Simulation summary

## Li2Ga in Cmcm
DFT (r2SCAN) results
formation energy: -0.32 eV/atom
experiment: formation enthalpy = -73.8 kJ/mol (by direct reaction calorimetry)

## LiIn$_{3}$Bi in Cm
r2SCAN+rVV10 results
net magnetic moment: 0.00 μB/atom

## AcH$_{3}$ in P6$_{3}$/m
DFT (LDA) results
depth of absorption at 30.4 nm by TDDFT: 78.6 nm
depth of absorption at 58.4 nm by TDDFT: 13.9 nm
reflectance at 30.4 nm by TDDFT: 0.28 %
reflectance at 58.4 nm by TDDFT: 2.9 %
depth of absorption at 30.4 nm over that at 58.4 nm: 5.7

## CaTl$_{2}$P$_{2}$ in P6$_{3}$/mmc
DFT (r2SCAN) results
volume: 26.2 Å³/atom

## KNbNiAs$_{2}$ in I$\bar{4}$m2
r2SCAN+rVV10 results
volume: 21.9 Å³/atom

## Li16Nd5S4Cl23 in F-43m
r2SCAN+rVV10 results
lowest optical vibration: 32 cm⁻¹
lowest polar vibration: 43 cm⁻¹
width of negative permittivity between 30 and 330 cm⁻¹: 100 cm⁻¹

## YAlTe in P-3m1
r2SCAN+rVV10 results
net magnetic moment: 0.00 μB/atom

## Li2Cd2Al in R-3m
DFT (r2SCAN) results
formation energy: -0.19 eV/atom